First-principles data

When rhombohedral Sc3Te4 in R3m is calculated with r2SCAN+rVV10, the calculated band gap Eg is 0.00 eV.

When Sc5Te2 in C2/c is calculated with r²SCAN, the calculated band gap Eg is 0.00 eV.

When monoclinic sodium aurate in P21/c is calculated with r²SCAN, the calculated band gap Eg is 1.28 eV.

We ran HSE06+D3 on trigonal Ge2As2Se5 in P-3m1 and found that its calculated band gap Eg is 0.63 eV.

We ran r2SCAN+rVV10 on AgZnGaS3 in I-42d and found that its calculated band gap Eg is 1.69 eV.

When Bi6UO12 in R-3 is calculated with r²SCAN, the calculated band gap Eg is 1.92 eV.

When triclinic nickel metavanadate is calculated with r2SCAN+U+rVV10, the calculated band gap Eg is 2.17 eV.

When orthorhombic gadolinium scandate in Pnma is calculated with r2SCAN+rVV10, the calculated band gap Eg is 4.54 eV.

We ran HSE on monoclinic Mg2HgTe3 in Cc and found that its calculated band gap Eg is 2.01 eV.

We ran HSE on Er2Hf2O7 in Fd-3m (remark: 4f levels left out) and found that its calculated band gap Eg is 4.44 eV.

We ran HSE on garnet Li3Nd3Te2O12 (remark: 4f levels left out) and found that its calculated band gap Eg is 5.25 eV.

We ran HSE on rhombohedral NaBa3TaO6 in R-3c and found that its calculated band gap Eg is 4.93 eV.

When rhombohedral Cs2Pd(IO3)6 in R-3 is calculated with HSE, the calculated band gap Eg is 3.25 eV.

We ran HSE on monoclinic MnSnI4 in C2/m and found that its calculated band gap Eg is 2.61 eV.

When triclinic NaAg7Cd4Si4Te8Se8 in P1 is calculated with G0W0 with spin-orbit coupling, the calculated band gap Eg is 1.46 eV.

We ran HSE on orthorhombic HfTi2O6 in Pbcn and found that its calculated band gap Eg is 4.85 eV.

We ran HSE on cubic Ni3In7 in Im-3m and found that its calculated band gap Eg is 0.00 eV.

When Sr23PtNb4O32 in Cm is calculated with HSE, the calculated band gap Eg is 2.80 eV.

When monoclinic Ta2V3C4 in C2/m is calculated with LDA, the calculated band gap Eg is 0.00 eV.

When monoclinic TlAgTiTe3 in P21/m is calculated with r2SCAN+rVV10, the calculated band gap Eg is 0.22 eV.

When monoclinic In2Te2S in Cc is calculated with HSE, the calculated band gap Eg is 0.99 eV.

When triclinic Al7SbTe16O44 in P1 is calculated with r2SCANh, the calculated band gap Eg is 3.41 eV.

When Ni2GeO4 in Fd-3m is calculated with HSE, the calculated band gap Eg is 3.88 eV.

We ran HSE on BaLaGaO4 in P212121 and found that its calculated band gap Eg is 5.66 eV.

We ran G0W0 with spin-orbit coupling on monoclinic HgZn2Se3 in Cc and found that its calculated band gap Eg is 1.41 eV.

We ran r2SCAN+rVV10 on monoclinic Mg2NbN3 in C2/c and found that its calculated band gap Eg is 1.64 eV.

We ran HSE on triclinic CaSi2B2O8 in P-1 and found that its calculated band gap Eg is 8.03 eV.

In experiments on MgMoO4 (C2/m), the band gap is 4.97 eV (single crystal, optical absorption edge). When wolframite-type magnesium molybdate in P2/c is calculated with HSE, the calculated band gap Eg is 3.94 eV.

When PbS (Fm-3m) is measured, the band gap is 0.4 eV (bulk). We ran G0W0 with spin-orbit coupling on galena (PbS) in Fm-3m and found that its calculated band gap Eg is 0.42 eV.

We ran r2SCAN+U on orthorhombic NaFeSnO4 in Pmc21 and found that its calculated band gap Eg is 2.02 eV.

When U8TiSb8Te7 in I4mm is calculated with r2SCAN+rVV10, the calculated band gap Eg is 0.00 eV.

We ran r²SCAN on trigonal CsPd2Te3 in P-3m1 and found that its calculated band gap Eg is 0.48 eV.